DFT results

tetragonal Cl2 I2 K2 Mg1 [I4/mmm] (at p = 1 GPa) was studied in PBEsol, where its onset of the high-absorption region (α ≥ 10/μm) equals 5.068 eV, its reflectance (589 nm) equals 10.82 %, its refractive index at 589 nm equals 1.980, its Im(ñ) at 589 nm equals 0.000, its refractive index at 193 nm equals 2.590 and its Im(ñ) at 193 nm equals 1.459.

Within mBJ, monoclinic As1 Bi1 Cs4 O5 [Cm] is found to have an onset of the high-absorption region (α ≥ 10/μm) of 3.684 eV, a reflectance (589 nm) of 8.173 %, a refractive index at 589 nm of 1.801, an Im(ñ) at 589 nm of 0.000, a refractive index at 193 nm of 1.895 and an Im(ñ) at 193 nm of 0.481.

Within HSE06, monoclinic Cd3 Pb1 S4 [Pm] is found to have an onset of the high-absorption region (α ≥ 10/μm) of 3.008 eV, a reflectance (589 nm) of 18.17 %, a refractive index at 589 nm of 2.486, an Im(ñ) at 589 nm of 0.000, a refractive index at 193 nm of 2.250 and an Im(ñ) at 193 nm of 1.681.

Within EV93, MoO3-II is found to have an onset of the high-absorption region (α ≥ 10/μm) of 3.132 eV, a reflectance (589 nm) of 22.06 %, a refractive index at 589 nm of 2.772, an Im(ñ) at 589 nm of 0.000, a refractive index at 193 nm of 1.637 and an Im(ñ) at 193 nm of 0.951. Experiment gives MoO3 (Pnma) a refractive index of 2.3.

Within HSE06, Sc3SbIn2F14 [Imm2] is found to have an onset of the high-absorption region (α ≥ 10/μm) of 5.544 eV, a reflectance (589 nm) of 6.890 %, a refractive index at 589 nm of 1.712, an Im(ñ) at 589 nm of 0.000, a refractive index at 193 nm of 2.035 and an Im(ñ) at 193 nm of 0.947.

Within r2SCAN+rVV10, PbMgSe2 [Pmmn] (remark: doubtful) is found to have an onset of the high-absorption region (α ≥ 10/μm) of 1.900 eV and an Im(ñ) at 589 nm of 0.691.

Within HSE06, rhombohedral F6 Mo1 Sb1 [R-3] (cell parameters taken from MoBiF6) is found to have an onset of the high-absorption region (α ≥ 10/μm) of 5.695 eV, a reflectance (589 nm) of 6.727 %, a refractive index at 589 nm of 1.700, an Im(ñ) at 589 nm of 0.000, a refractive index at 193 nm of 1.925 and an Im(ñ) at 193 nm of 0.998.

Mg2Hg5S5Se2 [Cm] was studied in r2SCAN, where its onset of the high-absorption region (α ≥ 10/μm) equals 2.000 eV, its reflectance (589 nm) equals 23.98 %, its refractive index at 589 nm equals 2.818, its Im(ñ) at 589 nm equals 0.501, its refractive index at 193 nm equals 2.239 and its Im(ñ) at 193 nm equals 1.333.

downeyite (SeO2) was studied in GW (G0W0@r2SCAN), where its onset of the high-absorption region (α ≥ 10/μm) equals 5.803 eV, its reflectance (589 nm) equals 10.80 %, its refractive index at 589 nm equals 1.979, its Im(ñ) at 589 nm equals 0.000, its refractive index at 193 nm equals 2.897 and its Im(ñ) at 193 nm equals 0.829. Experimentally, it has a refractive index of 1.76 (at 589 nm).

Within r2SCAN, monoclinic O5 Ta2 [C2/m] (under +1.5% shear between [001] and [010]) (remark: doubtful: it relaxed to a cell whose proportions differ from the given one's by over 8%) is found to have an onset of the high-absorption region (α ≥ 10/μm) of 4.261 eV, a reflectance (589 nm) of 11.27 %, a refractive index at 589 nm of 2.011, an Im(ñ) at 589 nm of 0.000, a refractive index at 193 nm of 2.281 and an Im(ñ) at 193 nm of 1.111. Measurements on unstrained O5 Ta2 (phase not stated) find a refractive index of 2.24 (single crystal, at 514.5 nm).

rhombohedral Ba1 F6 Si1 [R-3] was studied in sX-LDA, where its onset of the high-absorption region (α ≥ 10/μm) equals 10.90 eV, its reflectance (589 nm) equals 3.072 %, its refractive index at 589 nm equals 1.425, its Im(ñ) at 589 nm equals 0.000, its refractive index at 193 nm equals 1.480 and its Im(ñ) at 193 nm equals 0.000.

tetragonal Ga5 H9 [I4mm] (at p = 1 GPa) was studied in GW (G0W0@PBEsol), where its onset of the high-absorption region (α ≥ 10/μm) equals 4.290 eV, its reflectance (589 nm) equals 13.31 %, its refractive index at 589 nm equals 2.149, its Im(ñ) at 589 nm equals 0.000, its refractive index at 193 nm equals 2.175 and its Im(ñ) at 193 nm equals 1.693.

monoclinic Cd1 Mg4 S6 Zn1 [C2] was studied in r2SCAN, where its onset of the high-absorption region (α ≥ 10/μm) equals 3.971 eV, its reflectance (589 nm) equals 19.75 %, its refractive index at 589 nm equals 2.600, its Im(ñ) at 589 nm equals 0.001, its refractive index at 193 nm equals 2.841 and its Im(ñ) at 193 nm equals 2.058.

orthorhombic Ga3 N8 Y5 [C222] was studied in HSE06, where its onset of the high-absorption region (α ≥ 10/μm) equals 3.078 eV, its reflectance (589 nm) equals 24.64 %, its refractive index at 589 nm equals 2.971, its Im(ñ) at 589 nm equals 0.002, its refractive index at 193 nm equals 2.456 and its Im(ñ) at 193 nm equals 1.391.

tetragonal ordered Sr0.5Ca0.5Se2 [P4/nbm] was studied in GW (G0W0@r2SCAN), where its onset of the high-absorption region (α ≥ 10/μm) equals 3.572 eV, its reflectance (589 nm) equals 19.07 %, its refractive index at 589 nm equals 2.550, its Im(ñ) at 589 nm equals 0.000, its refractive index at 193 nm equals 2.361 and its Im(ñ) at 193 nm equals 1.425.

Rb2Na2Li2SbP [Pm] was studied in PBEsol, where its onset of the high-absorption region (α ≥ 10/μm) equals 1.757 eV, its reflectance (589 nm) equals 35.35 %, its refractive index at 589 nm equals 3.541, its Im(ñ) at 589 nm equals 1.135, its refractive index at 193 nm equals 0.883 and its Im(ñ) at 193 nm equals 0.984.

Within HSE06, orthorhombic Al1 F5 Sn1 [Immm] is found to have an onset of the high-absorption region (α ≥ 10/μm) of 5.307 eV, a reflectance (589 nm) of 5.185 %, a refractive index at 589 nm of 1.590, an Im(ñ) at 589 nm of 0.000, a refractive index at 193 nm of 1.766 and an Im(ñ) at 193 nm of 0.602.

Within r2SCAN, rhombohedral La2 O6 Pb1 Ti1 [R3] is found to have an onset of the high-absorption region (α ≥ 10/μm) of 2.959 eV, a reflectance (589 nm) of 18.36 %, a refractive index at 589 nm of 2.499, an Im(ñ) at 589 nm of 0.000, a refractive index at 193 nm of 2.237 and an Im(ñ) at 193 nm of 1.399.

trigonal K1 Nb3 O9 Rb2 [P3m1] (at p = 6 GPa) was studied in PBEsol, where its onset of the high-absorption region (α ≥ 10/μm) equals 2.922 eV, its reflectance (589 nm) equals 21.33 %, its refractive index at 589 nm equals 2.716, its Im(ñ) at 589 nm equals 0.000, its refractive index at 193 nm equals 1.430 and its Im(ñ) at 193 nm equals 0.247.

Within sX-LDA, orthorhombic Ag2 Ge1 Mg1 Se4 [Ama2] is found to have an onset of the high-absorption region (α ≥ 10/μm) of 2.016 eV, a reflectance (589 nm) of 26.38 %, a refractive index at 589 nm of 2.977, an Im(ñ) at 589 nm of 0.600, a refractive index at 193 nm of 2.330 and an Im(ñ) at 193 nm of 1.429.

Within WC, cinnabar CdTe [P3121] is found to have an onset of the high-absorption region (α ≥ 10/μm) of 2.068 eV, a reflectance (589 nm) of 43.77 %, a refractive index at 589 nm of 4.843, an Im(ñ) at 589 nm of 0.558, a refractive index at 193 nm of 1.084 and an Im(ñ) at 193 nm of 1.956. Experiment gives CdTe (zincblende, F-43m) a refractive index of 2.6 (infrared).

Within CAM-B3LYP, monoclinic Al1 As2 In2 P1 [Pm] is found to have an onset of the high-absorption region (α ≥ 10/μm) of 4.289 eV, a reflectance (589 nm) of 20.22 %, a refractive index at 589 nm of 2.634, an Im(ñ) at 589 nm of 0.000, a refractive index at 193 nm of 3.579 and an Im(ñ) at 193 nm of 1.353.

Within LAK, tetragonal Be1 Mn1 S2 [I-42d] is found to have an onset of the high-absorption region (α ≥ 10/μm) of 3.483 eV, a reflectance (589 nm) of 17.09 %, a refractive index at 589 nm of 2.409, an Im(ñ) at 589 nm of 0.000, a refractive index at 193 nm of 2.406 and an Im(ñ) at 193 nm of 1.112.

orthorhombic Ga2 Se3 [Pnma] was studied in HSE06, where its onset of the high-absorption region (α ≥ 10/μm) equals 3.208 eV, its reflectance (589 nm) equals 22.13 %, its refractive index at 589 nm equals 2.777, its Im(ñ) at 589 nm equals 0.001, its refractive index at 193 nm equals 2.618 and its Im(ñ) at 193 nm equals 1.919. Experiment gives Ga2 Se3 (F-43m) a refractive index of 2.7 (Wemple-DiDomenico fit to the index from reflectance below the gap).